Formula; Space group; System; Theory; Remark; Result; measured
yttrium chloride YCl; -; 2D sheet, biaxial strain ε_∥ = -1.2%; PBEsol; -; "mean distance to the closest neighbouring atom 2.736 Å; thickness excluding van der Waals radii 6.370 Å; d_min(Cl–first shell) 2.736 Å; longest center-to-vertex distance in the Cl coordination polyhedron 2.736 Å"; -
marcasite-type RuSb2; Pnnm; +2% biaxial strain in the (001) plane; TPSS; -; V/N 22.1 A^3/atom; unstrained RuSb2 (Pnnm): volume = 21.05 Å³/atom (diffraction)
NaCl-type CsI; -; ε_biax = -3% in the (001) plane; PBEsol; -; "hole effective mass (harmonic mean over directions) 0.977 m_e; strain-induced change in total energy 10.15 meV/atom; average of the two in-plane principal stresses (tension taken as positive) -1.042 GPa"; -
Si5C2Ge3; I-4m2; +3% biaxial strain in the (001) plane; PBE; -; strain component in the direction normal to (001) -2.084 %; -
rhombohedral lithium indium oxide LiInO2; R-3m, no. 166; uniaxial strain ε = -1.5% along [0001]; PBE+D3(BJ); without LO-TO splitting; highest phonon wavenumber at q = 0 (without LO–TO splitting) 484 cm^-1; -
trigonal Pt-Cu-Al compound PtCuAl2; P-3m1, no. 164; -; EAM (force field); -; minimum optical phonon frequency ω_min at the Γ point (imaginary modes negative) 108.6 cm^-1; -
hexagonal Co-Cu compound CoCu; P6_3/mmc, no. 194; uniaxial strain ε = -0.8% along [1-100]; PBE; -; magnetic moment 0.77 μB per atom; -
orthorhombic ordered Mg0.5Zn0.5S0.75Se0.25; Amm2, no. 38; ε_biax = -2% in the (100) plane; PW91; -; theoretical energy gap 2.19 eV; -
monoclinic barium lanthanum palladium arsenide BaLaPd4As4; C2/m, no. 12; -; r2SCAN+rVV10; -; DOS within ~0.2 eV of E_F 0.369 states/eV per atom; -
Rb2PtI6; Fm-3m; +3% biaxial strain in the (001) plane; r2SCAN; without LO-TO splitting; highest phonon wavenumber at q = 0 (without LO–TO splitting) 177 cm^-1; -
monoclinic ZrO2; P21/c; -; HSE06@PBE; -; theoretical direct gap E_g,dir 5.631 eV; smallest direct gap = 5.3 eV (monoclinic, electron energy loss spectroscopy)
orthorhombic SiSe2; Ibam, no. 72; (001) biaxial strain, ε_∥ = +1.5%, ε_⊥ = 0; r2SCAN+D3(BJ); -; "mean distance to the closest neighbouring atom 2.281 Å; d_min(Si–first shell) 2.281 Å; longest center-to-vertex distance in the Si coordination polyhedron 2.281 Å"; -
zincite (ZnO); -; -; PBE+U; -; V/N 11.7 A^3/atom; volume = 11.90 Å³/atom (298 K, diffraction)
InAl4N5; R-3m; -; PBEsol; -; "minimum optical phonon frequency ω_min at the Γ point (imaginary modes negative) 118.2 cm^-1; mean clamped-ion dielectric constant 5.994; n_avg (long-wavelength limit, mean over directions) 2.448; birefringence (n_e − n_o) 0.059"; Al0.8In0.2N (alloy, P63mc): electronic permittivity = 4.8 (film, along c, 300 K, spectroscopic ellipsometry), size of the birefringence = 0.068 (film, at 413 nm, optically positive, spectroscopic ellipsometry)
orthorhombic ordered KCl0.6Br0.4; Immm, no. 71; -; PBE; -; theoretical direct gap E_g,dir 4.700 eV; -
hexagonal titanium tantalum aluminum carbide TiTa8AlC6; P-6m2, no. 187; -; LDA; -; magnetic moment 0.00 μB per atom; -